Simulation summary

InBAsSb [No. 160] was studied in GGA-PBE, where its Voigt–Reuss–Hill shear modulus equals 36.71 GPa, its Young's modulus E in the Hill approximation equals 91.86 GPa, its elastic constant C11 equals 106.4 GPa, its elastic constant C12 equals 36.58 GPa, its elastic constant C13 equals 29.96 GPa and its elastic constant C33 equals 152.2 GPa. Measurements on unstrained GaMn3 (D0_22, I4/mmm) find an ordered moment of 3.29 μB (for Mn, 2b site, total magnitude, tilted 21 deg from c-axis, neutron diffraction). D022 GaMn3 [No. 139] (+3% uniaxial strain along [100]) was studied in revPBE, where its D(E) averaged from about 0.2 eV below to about 0.2 eV above EF equals 0.775 states/eV per atom, its mean Fermi velocity ⟨vF⟩ equals 2.967 10⁵ m/s, its spin polarization P close to the Fermi level equals -48.62 % and its largest local magnetic moment (spin contribution) equals 2.643 μB. Within GGA-PBE, GaTi3N4 [No. 221] (remark: without LO-TO splitting) is found to have a highest-frequency Γ mode without LO–TO splitting of 522 1/cm. Within SevenNet-l3i5 (machine-learned potential), Au2MnBa [No. 123] is found to have an E_f of -0.22 eV/atom. Within rev-vdW-DF2, In4AlSb5 [R3m] is found to have an E_f of -0.10 eV/atom. NbPb2LaO6 [No. 25] was studied in GGA-PBE, where its cell volume per atom equals 18.3 Å3/atom. When BeTe (zinc blende, F-43m) is measured, the band gap is 2.8 eV (300 K, indirect, optical reflection). NiAs-type BeTe [P63/mmc] was studied in HSE03, where its calculated bandgap equals 0.00 eV. In the lab, unstrained Ni (Fm-3m) shows an ordered moment of 0.6 μB (for Ni, reduced to saturation at 0 K). Within GGA-PBE, hcp nickel [No. 194] (-1.5% biaxial strain in the (0001) plane) is found to have a D(E) averaged from about 0.2 eV below to about 0.2 eV above EF of 1.852 states/eV per atom, a spin polarization P close to the Fermi level of -82.62 % and a largest local magnetic moment (spin contribution) of 0.691 μB. Si2P2O [No. 36] was studied in GGA-PBE, where its calculated Eg^dir equals 1.569 eV. Within PW91, a two-dimensional crystal of BaBrI (remark: doubtful) is found to have an ionisation energy of 7.12 eV. YLa [No. 187] (at 8 GPa) was studied in r²SCAN, where its cell volume per atom equals 29.2 Å3/atom. Within GGA-PBE, Co16Y3NdB4 [No. 191] is found to have a cell volume per atom of 12.5 Å3/atom. Bi3CuEu2Tb3 [No. 193] was studied in PBE+U, where its E_f equals -0.66 eV/atom. Within GGA-PBE, a two-dimensional crystal of MoSnS4 is found to have an electron work function of 6.14 eV. Within PET-OMat-S (machine-learned potential), As2Sb2SeSTe4 [No. 44] is found to have an E_f of 0.06 eV/atom. Within rev-vdW-DF2, GeBiSb3Te7 [P3m1] (-1.2% biaxial strain in the (0001) plane) is found to have a lattice strain perpendicular to the (0001) planes of 1.307 %.